First-principles data

At the HSE12s level, BaPtAu4 (Cmmm) shows a density of states N(E) averaged over approximately E_F ± 0.4 eV of 0.261 states/eV per atom, a highest zone-center phonon frequency of the computed cell of 166.1 cm^-1 and an energy relative to the composition-weighted average of BaPt5 and BaAu5 in their P6/mmm forms of -46.42 meV per atom. At the HSE06 level, AuRu2Y3 (P4/mmm) (+1.5% axial strain in the [100] direction) shows a lowest optical-branch frequency at the BZ center (negative for an imaginary mode) of 65.21 cm^-1. According to PET-OMAD-S (machine-learned potential), Bi2Au3K2Cs (R-3m) has an enthalpy of formation of -0.34 eV/atom. At the PET-OMAD-S (machine-learned potential) level, Ba3PCl3 (Pm-3m) (remark: without LO-TO splitting) shows a highest-frequency Γ mode without LO–TO splitting of 165 cm^-1. According to r²SCAN, monoclinic scandium sesquioxide (+0.75% axial strain in the [001] direction) has a V/N of 11.1 Å³/atom. In the lab, unstrained Sc2O3 (Ia-3) shows a volume of 11.92 Å³/atom (diffraction). At the r²SCAN level, AgBSe2 (I-42d) shows a static dielectric constant κ of 10.3. At the rVV10 level, Mo3SSe5 (P3m1) shows a G_H of 27.75 GPa, a Hill-averaged Young's modulus of 69.85 GPa, an elastic stiffness constant C11 of 146.8 GPa, an elastic stiffness constant C12 of 9.14 GPa, an elastic stiffness constant C13 of 29.67 GPa and an elastic stiffness constant C33 of 48.57 GPa. According to GGA-PBEsol, Rb3CsO4 (C2) (remark: doubtful) has a harmonic average of the effective mass of holes over crystal directions of 6.809 m_e. At the DD-r²SCANH level, bismuth thiobromide (BiSBr) (P2_1/m) (biaxially strained by +0.8% in the (100) plane) shows a calculated minimum direct energy gap of 2.960 eV. As measured, BiSBr (Pnma) has a smallest direct gap of 2.03 eV (film, photothermal deflection spectroscopy). At the HSE06 level, Ga3AlAs2Bi2 (Pmm2) (at the lattice parameters of Ga3AlAs2Sb2) shows a calculated energy band gap of 0.24 eV. At the r²SCAN level, V9Ti2Re (Cmmm) (+3% biaxial strain in the (010) plane, other dimensions held) shows a lowest optical-branch frequency at the BZ center (negative for an imaginary mode) of 124.6 cm^-1. At the GGA-PBEsol level, GaZnHf4 (I422) shows a resistivity–mean free path product in the basal plane of 30.48 10⁻¹⁶ Ω m², a c-axis resistivity–mean free path product of 8.601 10⁻¹⁶ Ω m², a VRH Poisson's ratio of 0.299, a longitudinal wave velocity of the polycrystalline aggregate of 3.975 km/s, a transverse elastic wave velocity in the polycrystal of 2.129 km/s and a θ_D from the mean sound velocity of 265.8 K.